DFT results

In experiments on Al0.5In0.5N (alloy, wurtzite, P63mc), the optical gap is 2.56 eV (film, sputtered on sapphire, degenerate n-type 10^20-10^21 cm-3, Burstein-Moss shifted). AlInN2 in P3m1, No. 156 was studied in DSH, where its calculated VBM–CBM gap equals 1.9 eV.

Within GGA-PBEsol, MgHgF4 in P4/mmm is found to have a lowest zone-centre optic mode frequency (negative when imaginary) of -50.08 cm^-1, a one-third of the trace of the high-frequency dielectric tensor of 2.930, a threshold energy for strong absorption (10 per micrometer) of 3.820 eV, a reflectance at 589 nm of 7.822 %, a n at 589 nm of 1.776 and an extinction coefficient at 589 nm of 0.000.

Within SevenNet-l3i5 (machine-learned potential), GeW3 in Pm-3n, No. 223 (in the unit cell of Cr3Ge) is found to have a lowest zone-centre optic mode frequency (negative when imaginary) of 113.0 cm^-1.

Within GGA-PBEsol, NaPSr in P-62m, No. 189 is found to have a direction-averaged hole mass mh (harmonic mean) of 0.296 m_e, a Hill-averaged shear modulus GH of 30.57 GPa, an isotropic Young's modulus in the Voigt–Reuss–Hill (VRH) scheme of 73.32 GPa, an elastic stiffness c11 of 75.68 GPa and an elastic stiffness c12 of 19.91 GPa.

Within vdW-DF3-opt2, Al4NAs2P in I-4 is found to have an average electron effective mass of 0.20 m_e.

Al4As3In3P4 in R3m, No. 160 (in the unit cell of In3Ga4P4As3) was studied in HSE06 hybrid DFT, where its calculated VBM–CBM gap equals 1.5 eV.

BaPdY3 in Pm-3m, No. 221 was studied in r2SCAN meta-GGA (remark: without LO-TO splitting), where its ω_max(Γ) equals 187 cm^-1.

TiTeH2 in Cm was studied in r2SCAN meta-GGA, where its DOS near EF (about ±0.4 eV) equals 0.260 states/eV per atom and its largest normal-mode wavenumber at the simulation cell's Brillouin-zone center equals 1188 cm^-1.

AuSe2Y in R-3m, No. 166 (in the unit cell of YAuS2) was studied in GW (G0W0 from HSE06), where its calculated VBM–CBM gap equals 2.5 eV.

Cu2RuSc3 in P4/mmm, No. 123 was studied in r2SCAN meta-GGA, where its DOS near EF (about ±0.2 eV) equals 0.610 states/eV per atom, its free-carrier plasma energy averaged over all directions equals 5.341 eV, its Drude plasma frequency for light polarized in the basal plane equals 5.092 eV, its Drude plasma energy ħω_p along the c axis equals 5.809 eV, its direction-averaged resistivity scaling figure of merit (ρ0λ) equals 9.895 10⁻¹⁶ Ω m² and its resistivity–mean free path product in the basal plane equals 10.49 10⁻¹⁶ Ω m².

Co4Cu5 in I4/mmm, No. 139 was studied in GGA-PBEsol, where its lowest zone-centre optic mode frequency (negative when imaginary) equals 159.2 cm^-1.

Within HISS+SOC, InGa2Al3P6 in P3m1 is found to have a calculated smallest direct gap of 2.380 eV and a direction-averaged hole mass mh (harmonic mean) of 0.409 m_e.

As measured, Cu2SiTe4Zn (I-42m) has a band gap of 1.47 eV (stannite, 300 K, direct). stannite-type Cu2SiTe4Zn was studied in DFT-LDA, where its calculated VBM–CBM gap equals 0.2 eV.

LaLiOSe in P4/nmm, No. 129 was studied in r2SCAN meta-GGA, where its lowest zone-centre optic mode frequency (negative when imaginary) equals 68.51 cm^-1, its one-third of the trace of the high-frequency dielectric tensor equals 5.085, its long-wavelength index of refraction (isotropic average) equals 2.255 and its refractive index difference ne − no equals -0.074.

Within GGA-PBEsol, Nb2O6Sr in C2/m, No. 12 is found to have an average electron effective mass of 1.09 m_e.

Te2Zr in R-3m, No. 166 (-1% equibiaxial strain in (0001)) was studied in BEEF-vdW, where its lowest zone-centre optic mode frequency (negative when imaginary) equals 93.94 cm^-1.

As measured, AgIn5S8 (alloy, Fd-3m) has an electron mass of 0.2 m_e (fit to temperature-dependent Hall data). Within SCAN, AgIn5S8 in P-42m, No. 111 is found to have an average electron effective mass of 0.21 m_e.

Within DFT-LDA, CdGa2SiAs4 in I-42m is found to have a compression modulus of 72 GPa.

Ag2Ga3PdSr3Zn3 in Cm, No. 8 was studied in PET-MAD-S 1.6 (machine-learned potential), where its Hill-averaged shear modulus GH equals 22.46 GPa, its isotropic Young's modulus in the Voigt–Reuss–Hill (VRH) scheme equals 58.53 GPa, its largest normal-mode wavenumber at the simulation cell's Brillouin-zone center equals 208.0 cm^-1, its formation energy referenced to the R3m phases of SrPdZnGa and SrAgZnGa equals 4.761 meV per atom, its Voigt-Reuss-Hill Poisson ratio ν_VRH equals 0.303 and its longitudinal sound velocity vl (polycrystalline) equals 3.679 km s⁻¹.

Within GGA-PBEsol, CdSe4Zn3 in P-43m, No. 215 is found to have an average lattice thermal conductivity at 300 K of 8.008 W m⁻¹ K⁻¹ and an orientation-averaged phonon thermal conductivity at 300 K for isotopically pure material of 8.209 W m⁻¹ K⁻¹.

Within HSE06 hybrid DFT, CuInNbNi in F-43m, No. 216 is found to have a ΔEf of -0.1 eV/atom.

Br2Cl2Cs2Sn in I4/mmm, No. 139 was studied in rSCAN, where its calculated VBM–CBM gap equals 1.7 eV.

In the lab, CrSi2 (P6222) shows a highest zone-centre phonon of 456 cm⁻¹ (the highest Raman-active mode, at 295 K, by Raman spectroscopy, on a single crystal). Within rev-vdW-DF2, CrSi2 in Fddd, No. 70 (+1% equibiaxial strain in (001)) (remark: without LO-TO splitting) is found to have an ω_max(Γ) of 491 cm^-1.

CaCs2MgP2 in P-4m2, No. 115 was studied in GGA-PBEsol, where its Debye temperature from elastic constants equals 221.9 K.